DFT results

* tetragonal InBSb2 (space group #115), +2% (001) biaxial strain, out-of-plane dimension fixed: PBE (remark: without LO-TO splitting) highest zone-center phonon 451 cm-1
* monoclinic Sn4Ni3Co3S4 (space group #8), +1.6% (001) biaxial strain: LDA density of states within about 0.4 eV of the Fermi level 0.657 states/eV per atom
* w-boron nitride (space group #186): rev-vdW-DF2 density 3.463 g/cm³, mean distance to the nearest neighbour 1.565 Å, lattice constant a 2.551 Å, lattice constant c 4.221 Å, shortest distance from B to another atom 1.565 Å [measured: density 3.49 g/cm³ (w-BN, wurtzite-like), a = 2.55, c = 4.213 Å (w-BN, 298 K, X-ray structural analysis)]
* gallium monoselenide, two-dimensional crystal, +1.2% equibiaxial in-plane strain: r2SCAN electron affinity 3.84 eV
* cubic perovskite rubidium nickel trifluoride: MS2 largest spin moment on one atom 1.714 μB
* hcp copper (space group #194), under 6 GPa: PET-OMAD-S (machine-learned potential) volume 10.9 Å³/atom [measured: Cu (Fm-3m) at ambient pressure: volume 11.83 Å³/atom (diffraction)]
* trigonal InSc2N3 (space group #164), -1% (10-10) biaxial strain: r2SCAN (remark: doubtful) electron effective mass 0.56 m_e
* trigonal Cd2SrF6 (space group #164): PBEsol shear modulus (Hill average) 29.61 GPa, Young's modulus (Hill average) 80.35 GPa, elastic constant C11 126.7 GPa, elastic constant C12 73.10 GPa, elastic constant C13 77.55 GPa
* hexagonal diamond Si (space group P63/mmc), +1.2% biaxial strain in the (0001) plane: r2SCAN energy relative to the unstrained cell 4.264 meV/atom, mean in-plane stress, positive in tension 2.767 GPa
* cubic ordered Mg0.75Zn0.25Se (space group #221): PBE (remark: doubtful) density of states within about 0.2 eV of the Fermi level 0.054 states/eV per atom
* tetragonal ordered Ta0.5Nb0.5C (space group #123), under 5 GPa: r2SCAN calculated band gap 0.00 eV
* monoclinic Ni4SbB3O10 (space group #8): r2SCAN magnetic moment 0.00 μB/atom
* orthorhombic Ga2InP2As (space group #44): PET-OMAD-S (machine-learned potential) volume 22.6 Å³/atom
* tetragonal NiPt2Ru (space group #123): SCAN volume 13.3 Å³/atom
* monoclinic MoZrSe2Te2 (space group #6): PBE+D3(BJ) mean distance from the Zr site to its 6 nearest neighbours 2.770 Å
* monoclinic Al2ScYN4 (space group #8): r2SCAN volume 11.0 Å³/atom
* wurtzite InAs (space group P63mc): WC bulk modulus 55 GPa [measured: InAs (F-43m): bulk modulus 61 GPa]
* tetragonal lithium nickel dioxide (space group #123), at the lattice parameters of LiTiO2: PBEsol transverse speed of sound in a polycrystal 3.932 km/s, elastic Debye temperature 636.4 K
* face-centered cubic cobalt metal: PBE density 9.029 g/cm³, mean distance to the nearest neighbour 2.484 Å, lattice constant a 3.513 Å, mean distance from the Co site to its 12 nearest neighbours 2.484 Å [measured: density 8.8 g/cm³ (fcc, 298 K), a = 3.545 Å (α (fcc), above 422 °C)]
* orthorhombic Ga4CaBaO8 (space group #44), +2% (001) biaxial strain: PBEsol longest distance from Ga to its first shell of neighbours 1.856 Å, strain normal to the (001) plane -1.590 %
* cubic zinc monosulfide: GW (G0W0 from PBE) calculated smallest direct gap 3.375 eV [measured: band gap 3.6 eV (sphalerite)]
* In2GaSe2S, sheet, -1.5% uniaxial strain along a shortest lattice vector: PBEsol electron affinity 4.39 eV
* rhombohedral ordered PtGe0.25Si0.75 (space group #160): PBE volume 15.5 Å³/atom
* orthorhombic Al4GaIn2P7 (space group #44): PBE volume 22.3 Å³/atom